Simulation summary

Task: estimate the rev-vdW-DF2 result for a (100)-oriented tetragonal yttrium nickel borocarbide surface [I4/mmm, tetragonal] (5.3 Å film).
Answer: density of states within about 0.2 eV of the Fermi level 0.517 states/eV per atom

Q: What does PBE+D3(BJ) give for a 2D slab of trigonal beryllium chloride [P-3m1, trigonal] (3 layers)?
A: The cleavage energy is 0.2 J/m².

Task: estimate the r2SCAN+D3(BJ)-ATM result for a 2D slab of monoclinic ordered Cd0.5Mg0.5Cl2 [C2/m, monoclinic] (5 layers).
Answer: electron affinity 3.5 eV

Q: What does RPBE give for a neutral Ti vacancy (site 2 of 5) in Ti4Si3Ge [P2/m] (32-atom cell, from the pure elements) (remark: doubtful: it includes the strain energy of another functional's geometry)?
A: The formation energy is 1.2 eV.

Q: What does r2SCAN+D3(BJ) give for a 2D slab of rhombohedral ordered InTe0.5Se0.5 [R3m, rhombohedral] (1 layer)?
A: The cleavage energy is 0.3 J/m².

Q: What does DFT-PBE give for orthorhombic ordered In0.5Ga0.5P [Pmn2_1, orthorhombic] (under -2.25% of biaxial strain in the (001) plane)?
A: The lattice constant a is 3.953 Å, the lattice constant b is 7.944 Å and the lattice constant c is 5.848 Å.

Experimentally, CdCl2 (R-3m) has a band gap of 6.4 eV (single crystal, near-normal-incidence reflectance).
Q: What does PBE+D3 give for rhombohedral cadmium(II) chloride [R-3m, rhombohedral]?
A: The calculated smallest direct gap is 3.707 eV.

Task: estimate the DFT-PBEsol result for a (010)-oriented orthorhombic ordered Sn0.5Si0.5O2 surface [Cmmm, orthorhombic] (9.7 Å film).
Answer: electron affinity 5.7 eV

Q: What does DFT (LDA) give for a neutral O-site vacancy (V_O) (6-fold site) in monoclinic potassium niobium oxide [Pm, monoclinic] (30-atom cell)?
A: The largest spin moment on one atom is 0.000 μB.

Q: What does RPBE give for a (0001) film of Ru2Ir (about 13 Å thick ({111} on the underlying cubic axes), with Co for the outermost Ru)?
A: The work function is 4.4 eV.

Experiment gives Se0.5Te0.5 (alloy, P3121) an optical gap of 0.75 eV (approximate, nominal composition, optical absorption).
Task: estimate the HSE06@PBE result for TeSe [C2].
Answer: calculated smallest direct gap 0.533 eV

Q: What does DFT-PBE give for a Fe-for-Pt substitution (Fe_Pt) in L10 PtPd (under -0.75% of biaxial strain in the (001) plane, 25% Fe)?
A: The density of states within about 0.4 eV of the Fermi level is 1.279 states/eV per atom, the spin polarisation near the Fermi level is -27.67 %, the net spin moment of the cell is 4.944 μB and the largest spin moment on one atom is 3.341 μB.

Task: estimate the SevenNet-0+D3(BJ) (machine-learned potential) result for rhombohedral ordered In0.5Ga0.5Se [R3m, rhombohedral].
Answer: volume 27 Å³ per atom

Task: estimate the DFT-PBE result for a (111)-oriented cubic Au3Zn surface [Pm-3m, cubic] (11.6 Å film) (remark: doubtful: it includes the strain energy of another functional's geometry).
Answer: surface energy 0.6 J/m²

Q: What does RPBE give for monoclinic Ti2Mo3 [C2/m, monoclinic]?
A: The density of states within about 0.2 eV of the Fermi level is 1.014 states/eV per atom.

Q: What does r2SCAN+rVV10 give for orthorhombic YAl3N4 [Pmmm, orthorhombic]?
A: The volume is 10 Å³ per atom.